First-principles data

crystal & symmetry & system & functional & result & measured \\
\hline
monoclinic AlAs4Ga4Sb(010) surface & #8 & 8.2 Å thick & DFT-PBE & electron affinity 3.83 eV & - \\
orthorhombic Cd2Hg3SeTe4 & #44 & - & DFT-PBEsol & polycrystalline shear modulus in the Voigt-Reuss-Hill approximation 13.89 GPa; VRH Young's modulus 37.63 GPa; polycrystalline Poisson's ratio ν (Hill average) 0.354; polycrystalline longitudinal sound velocity 2.953 km/s; transverse elastic wave velocity in the polycrystal 1.402 km/s; Debye temperature from elastic constants 146.0 K & - \\
AgPb & Pm-3m & (110) surface, 12.9 Å film & DFT-r2SCAN & vacuum work function 3.96 eV & - \\
hexagonal tantalum nitride (TaN) & #194 & - & DFT-PBEsol & average volume per atom 10.6 A^3/atom & volume 9.89 Å³/atom (diffraction) \\